DFT results

Q: What does DFT-r2SCAN give for KCdP (#194) (remark: doubtful)?
A: The lattice thermal conductivity across the c axis at 300 K is 3.867 W/(m K).

Task: estimate the DFT-PBEsol result for TiSnO4 (#119).
Answer: lattice thermal conductivity across the c axis at 300 K 11.78 W/(m K) and lattice thermal conductivity along the c axis at 300 K 4.655 W/(m K)

Q: What does r²SCAN+rVV10 give for r-BN (R3m) (remark: doubtful: two programs disagree under rev-vdW-DF2)?
A: The lattice thermal conductivity across the c axis at 300 K is 385.5 W/(m K) and the lattice thermal conductivity along the c axis at 300 K is 9.393 W/(m K).
As measured, BN (P63/mmc) has a thermal conductivity of 4.8 W/(m K) (along c, 295 K, time-domain thermoreflectance). As measured, BN (hexagonal, P63/mmc) has a thermal conductivity of 585 W/(m K) (in the basal plane, bulk, boron-10 isotopically enriched).

Task: estimate the DFT-r2SCAN result for BaFCl (P-6m2) (remark: doubtful: two programs disagree under PBEsol).
Answer: lattice thermal conductivity across the c axis at 300 K 2.304 W/(m K)

Q: What does DFT-r2SCAN give for ordered ZnSe0.5S0.5 (#115) (4 + 4 superlattice)?
A: The lattice thermal conductivity across the c axis at 300 K is 14.95 W/(m K), the lattice thermal conductivity along the c axis at 300 K is 11.21 W/(m K) and the mean lattice thermal conductivity at 300 K with a single isotope of each element is 14.39 W/(m K).

Q: What does DFT-r2SCAN give for TiSi3C4 (P-4m2) (remark: doubtful: two programs disagree under PBEsol)?
A: The lattice thermal conductivity across the c axis at 300 K is 165.2 W/(m K) and the mean lattice thermal conductivity at 300 K with a single isotope of each element is 149.7 W/(m K).

Q: What does DFT-r2SCAN give for Sn3Si4Ge7 (#160) (remark: doubtful)?
A: The lattice thermal conductivity across the c axis at 300 K is 29.62 W/(m K).

Task: estimate the DFT-r2SCAN result for LiO (#187) (at 12 GPa).
Answer: lattice thermal conductivity across the c axis at 300 K 17.75 W/(m K)